Simulation summary

| Formula | Symmetry | System | Method | Remark | Result | experiment |
|---|---|---|---|---|---|---|
| orthorhombic Sn2S3Se | Pmc2_1 | 2D sheet, 1-layer slab | MACE-MPA-0+D3(BJ) (machine-learned potential) | - | cleaving energy 0.37 J m-2 | - |
| beta-carborundum(110) surface | - | 6.2 Å film with H-terminated surfaces | r2SCAN+D3(BJ) | - | VBM depth below vacuum 5.38 eV | - |
| tetragonal K2Na3Cl5 | I4/mmm | - | PET-OMAD-S (machine-learned potential) | - | B_0 21 GPa | - |
| monoclinic ZrPtS2Se2 | Pm | 2D sheet, number of layers: 2 | r2SCAN+D3(BJ) | - | electron band mass 0.41 m_0 | - |
| VW2Si6 | Fmmm | - | PBE | - | DOS within ~0.2 eV of E_F 0.321 states/eV per atom | - |
| SiGe5N8 | Pm | Sb substituting for Ge (site 5 of 5), 1 in 10 | revPBE | - | calculated largest energy gap near the Fermi level 1.376 eV; calculated ε(lowest unoccupied) − ε(highest occupied) 0.000 eV | - |
| orthorhombic BaLaGaO4 | P2_12_12_1 | - | LAK | doubtful: it includes the strain energy of another functional's geometry | ΔH_f -3.06 eV/atom | - |
| trigonal In2Ga3AlN6 | P3m1 | neutral N vacancy (site 1 of 6), 48-atom cell, μ_i = μ_i(pure element) | r2SCAN+rVV10 | doubtful: it includes the strain energy of another functional's geometry | E_form 3.05 eV | - |
| C | I41/amd | B substituting for C, under -1% of biaxial strain in the (001) plane, 1 in 32 | PBE | doubtful: it includes the strain energy of another functional's geometry | substitutional energy 1.22 eV | - |
| zinc-blende indium monophosphide(110) surface | - | 10.4 Å thick film | PBEsol | - | CBM depth below vacuum 4.19 eV | electron affinity = 4.4 eV ((110) face, derived from the photoelectric threshold) |
| paraelectric antimony sulphoiodide | Pnma | neutral Sb antisite on the S site, 24-atom simulation cell | r2SCAN+D3(BJ) | - | average outward displacement of the defect's nearest neighbors 0.081 Å; maximum host-atom displacement 0.224 Å | - |
| HgCdSTe | P3m1 | (11-20) surface, 6.5 Å film | WC | - | VBM depth below vacuum 5.37 eV | - |
| In2AlP2As | P3m1 | (11-20) surface, 6.2 Å film | SevenNet-0 (machine-learned potential) | - | surface energy per unit area 0.56 J m-2 | - |
| collapsed tetragonal calcium iron arsenide | - | - | SevenNet-l3i5 (machine-learned potential) | - | volume 16.7 Å^3/atom | - |
| monoclinic HfTiSi2 | P2_1/m | - | PBEsol | - | DOS within ~0.2 eV of E_F 0.288 states/eV per atom | - |
| monteponite (cadmium monoxide) | - | (110) surface, 8.3 Å thick film | PET-OMAD-S (machine-learned potential) | - | surface energy per unit area 1.34 J m-2 | CdO (Fm-3m): mean surface energy = 0.5 J/m² (rough surface enthalpy from heat of dissolution of powder, heat of solution calorimetry) |